At the DFT-HSE06 level, ScTiN2 (I41/amd) shows a formation enthalpy of -1.91 eV atom⁻¹.
At the DFT-PBEsol level, Sc3Mg (P6_3/mmc) shows a formation enthalpy of 0.02 eV atom⁻¹.
Experimentally, V2O5 (layered V2O5 (PDF 41-1426), Pmmn) has a highest zone-centre phonon of 996 cm⁻¹ (powder, operando Raman spectroscopy). According to a learned potential, harmonic, on a structure that the potential relaxed and DFT didn't, V2O5 (I-4) has a frequency of the softest zone-centre optic mode with a machine-learning interatomic potential (negative when imaginary) of -795 cm-1, a ML-potential frequency of the top Gamma-point phonon excluding the LO shift of 1036 cm-1, a lowest phonon frequency at cell-doubling wavevectors from a machine-learning potential (negative if imaginary) of -795 cm-1, a frequency of the most unstable phonon mode with a machine-learned interatomic potential (negative, or 0 if all modes are stable) of -795 cm-1 and a phonon ω_max (MLIP) of 1039 cm-1.
At the a calculation of effective masses (r2SCAN on HSE06's structure, without spin-orbit coupling) level, KBiO2 (C2/c) shows an average hole effective mass (r2SCAN) of 1.50 mₑ, a m*_DOS,e of 0.77 mₑ, a smallest principal value of the conduction-band effective mass tensor of 0.51 mₑ, a maximum directional electron effective mass of 1.56 mₑ, a CB to CB+1 separation ΔE at the CBM k-point of 1.62 eV and a DOS effective mass md* for holes of 1.95 mₑ.